Simulation summary

When Li2MoTe3 (P-1) is calculated with DFT-r2SCAN, the volume per atom is 27.6 A^3/atom.

When BiTi₁₁N₁₁ (I4/mmm) is calculated with DFT-r2SCAN, the calculated energy band gap is 0.00 eV.

We ran r2SCAN+U on CrOsO₄ (I4₁md) and found that its mass per unit volume is 8.14 g/cc and its Fermi-level density of states is 0.22 per eV per atom.

When CuZrNbO₅ (P2₁/c) (no spin) is calculated with r2SCAN+rVV10, the mass per unit volume is 5.73 g/cc and the cohesive energy per atom is 6.65 eV atom⁻¹.

When WGa (I4/mmm) is calculated with DFT-r2SCAN, the total magnetic moment per atom is 0.00 Bohr magnetons per atom.

We ran a learned potential, Reuss's bound at 300 K, on a structure that the potential relaxed and DFT didn't on MgReN3 (Cc) and found that its KR (300 K, MLIP) is 65.3 GPa.

When the BaSr₃Ag₄Bi₄(0001) surface (P3̄m1) is calculated with r2SCAN+rVV10, the vacuum work function is 1.40 eV.

We ran DFT-r2SCAN on NiCoAlO₄ (I4̄2d) (plane: (0 1 0), along: 1 0 0) and found that its ideal shear stress τ_max is 25.8 GPa and its shear strain corresponding to the ideal shear strength is 22 %.

We ran r2SCAN+U+rVV10 on CuCrF₈ (Cmcm) and found that its energy above the lowest-energy combination of other phases is 40 meV per atom.

In the lab, SbTeI (Pnma) shows a density of 5.96 g/cm³ (298 K, X-ray). When antimony telluroiodide (P3m1) is calculated with r2SCAN+rVV10, the mass per unit volume is 5.72 g/cc, the energy above the lowest-energy combination of other phases is -27 meV per atom and the cohesive energy per atom is 2.51 eV atom⁻¹.

We ran r2SCAN+U+rVV10 on Bi2Ni2O5 (I4/mmm) and found that its max. atomic moment is 1.64 μ_B, its μ_0M_s is 0.00 T, its modulus of the electron spin polarization P(EF) is 0.00 % and its magnetic energy difference ΔE = E_other − EFM (lowest-energy other order) is -43 meV per magnetic atom.

We ran r2SCAN+rVV10 on Y₂Mn₂Te₅ (Cm) and found that its max. atomic moment is 4.34 μ_B, its μ_0M_s is 0.00 T and its magnetic energy difference ΔE = E_other − EFM (lowest-energy other order) is -170 meV per magnetic atom.

When the manganese monosilicide(101̄) surface (P2₁/c) is calculated with DFT-r2SCAN, the surface formation energy is 1.49 J/m².

When Ca₂Au₂O₃ (Pmm2) is calculated with DFT-r2SCAN, the mass per unit volume is 8.30 g/cc, the energy above the lowest-energy combination of other phases is 74 meV per atom, the cohesive energy per atom is 4.66 eV atom⁻¹ and the Fermi-level density of states is 0.12 per eV per atom.

We ran DFT-r2SCAN on CuMgFeRuO6 (P1) and found that its mass per unit volume is 5.50 g/cc, its energy above the lowest-energy combination of other phases is 57 meV per atom and its cohesive energy per atom is 4.87 eV atom⁻¹.

When FeSc₂TaS₆ (P3̄1m) is calculated with DFT-HSE06, the calculated energy band gap is 0.39 eV.

We ran PBEsol+DMFT at 600 K with a fixed double counting on Fe₂CoCu (P4/mmm) (double counting: fixed, bands: pbesol, kelvin: 600) and found that its magnetic-ion share of the DMFT DOS at the gap edge where that share is smaller (0 if gapless or if a wide band sets the gap) is 0.00 % and its average long-lived magnetic moment of the Fe atoms from DMFT is 2.31 μ_B.

In experiments on BaSO4 (Pnma), the volume is 14.45 Å³/atom (diffraction). We ran r2SCAN+rVV10 on barium sulfate (P4/nmm) and found that its volume per atom is 14.1 A^3/atom.

When Ho₂Fe₂Ge₂C (C2/m) is calculated with DFT-r2SCAN (remark: 4f moments left out), the total magnetic moment per atom is 0.00 Bohr magnetons per atom.

We ran DFT-r2SCAN on CsMn₂SbBr₂ (P6₃/mmc) and found that its ΔEf is -0.95 eV atom⁻¹.

When CoAl₃O₆ (Pc) is calculated with DFT-r2SCAN, the shear elastic modulus is 166 GPa and the Young's modulus (Y) is 410 GPa.

We ran DFT-PBEsol on V₂CoRu₃GeAs (Pmm2) and found that its volume per atom is 12.9 A^3/atom.

When Cu₂ZnO₄ (I4₁/a) is calculated with DFT-r2SCAN, the bulk modulus K is 146 GPa.

We ran DFT-r2SCAN on CdAl₂GeP₄ (I4̄) and found that its ΔEf is -0.43 eV atom⁻¹.